Calculated properties

YScAlN<sub>3</sub> [P3m1]
functional: PET-OMat-S (machine-learned potential)
average volume per atom: 12 Å3/atom

Al5In3Ga2As10 [Pm]
functional: PET-OMAD-S+D3(BJ) (machine-learned potential)
average volume per atom: 24 Å3/atom

PbBrI [R3m]
functional: rev-vdW-DF2
average volume per atom: 39 Å3/atom

aluminum antimonide [F-43m]
functional: LDA
average volume per atom: 28 Å3/atom
expt.: volume = 28.86 Å³/atom (diffraction)

Ti2CSn MAX phase [P63/mmc]
functional: PBE
average volume per atom: 15 Å3/atom

ordered GaP<sub>0.875</sub>Sb<sub>0.125</sub> [Cm]
functional: PBE
average volume per atom: 22 Å3/atom

ordered Hf<sub>0.5</sub>Ti<sub>1.5</sub>SO<sub>3</sub> [C2/m]
functional: PBE
average volume per atom: 13 Å3/atom

TaTi3 [Fm-3m]
functional: PET-OMat-S (machine-learned potential)
average volume per atom: 17 Å3/atom

ordered Na<sub>0.5</sub>Li<sub>0.5</sub>Ta<sub>0.5</sub>Nb<sub>0.5</sub>S<sub>3</sub> [R3]
functional: AM05
average volume per atom: 21 Å3/atom

iron diantimonide [Pnnm]
functional: PET-OMat-S (machine-learned potential)
average volume per atom: 20 Å3/atom
expt.: volume = 20.32 Å³/atom (diffraction)

Ir<sub>2</sub>PtNiSi<sub>4</sub> [Pm]
functional: PET-OMat-S (machine-learned potential)
average volume per atom: 14 Å3/atom

ordered Sc<sub>0.75</sub>Al<sub>0.25</sub>N [Pm-3m]
functional: PET-OMAD-S+D3(BJ) (machine-learned potential)
average volume per atom: 10 Å3/atom

GeBi<sub>2</sub>Te<sub>4</sub> [R-3m]
functional: rVV10
average volume per atom: 34 Å3/atom
expt.: volume = 29.61 Å³/atom (diffraction)

germanium dioxide [C222<sub>1</sub>]
functional: PBEsol
average volume per atom: 16 Å3/atom
expt.: GeO2 (P42/mnm): volume = 9.26 Å³/atom (diffraction)

Hf<sub>4</sub>BNO<sub>2</sub> [P2/m]
functional: PBEsol
average volume per atom: 12 Å3/atom

Hf4Zr2C3N3 [C2/m]
functional: MACE-MPA-0 (machine-learned potential)
average volume per atom: 12 Å3/atom

Pt<sub>3</sub>Se<sub>4</sub>S<sub>2</sub> [R3]
functional: PBE+D3(BJ)
average volume per atom: 19 Å3/atom

ordered PbSe<sub>0.25</sub>S<sub>0.75</sub> [Pm-3m]
functional: r2SCAN
average volume per atom: 27 Å3/atom

Sr<sub>2</sub>ZrSnO<sub>6</sub> [I4/m]
functional: r2SCAN
average volume per atom: 14 Å3/atom

LaCuCoGe<sub>2</sub> [I-4m2]
functional: PBEsol
average volume per atom: 17 Å3/atom

GaF3 [Pm-3m]
functional: PET-MAD-S 1.6 (machine-learned potential)
average volume per atom: 13 Å3/atom
expt.: GaF3 (R-3c): volume = 11.77 Å³/atom (293 K, diffraction)

Ta3Mo [P4/mmm]
functional: MACE-MPA-0 (machine-learned potential)
average volume per atom: 17 Å3/atom

magnesium plumbide [P-3m1]
functional: PET-MAD-S 1.6 (machine-learned potential)
average volume per atom: 25 Å3/atom
expt.: Mg2Pb (Fm-3m): volume = 26.62 Å³/atom (diffraction)

ZnAl2P2I2 [Fmm2]
functional: PBE+D3(BJ)
average volume per atom: 27 Å3/atom

ordered MgSn<sub>0.5</sub>Ge<sub>2.5</sub>O<sub>4</sub> [Pm]
functional: PBEsol
average volume per atom: 13 Å3/atom

TiPdSi<sub>2</sub> [Pmc2<sub>1</sub>]
functional: PET-OMAD-S (machine-learned potential)
average volume per atom: 14 Å3/atom

hcp iron
functional: MEAM (force field)
average volume per atom: 11 Å3/atom
expt.: Fe (Im-3m): volume = 11.78 Å³/atom (diffraction)

ordered In<sub>0.5</sub>Ga<sub>0.5</sub>N [P3m1]
functional: PET-MAD-S 1.6+D3(BJ) (machine-learned potential)
average volume per atom: 13 Å3/atom

SrAg<sub>4</sub>Au [P-6m2]
functional: PET-OMAD-S (machine-learned potential)
average volume per atom: 21 Å3/atom

zinc-blende GaP [F-43m]
functional: AM05
average volume per atom: 20 Å3/atom
expt.: volume = 20.24 Å³/atom (diffraction)

theta-tantalum nitride [P-6m2]
functional: r2SCAN
average volume per atom: 11 Å3/atom
expt.: volume = 10.78 Å³/atom (diffraction)

fcc silver
functional: PET-OMat-S (machine-learned potential)
average volume per atom: 18 Å3/atom
expt.: volume = 16.87 Å³/atom (diffraction)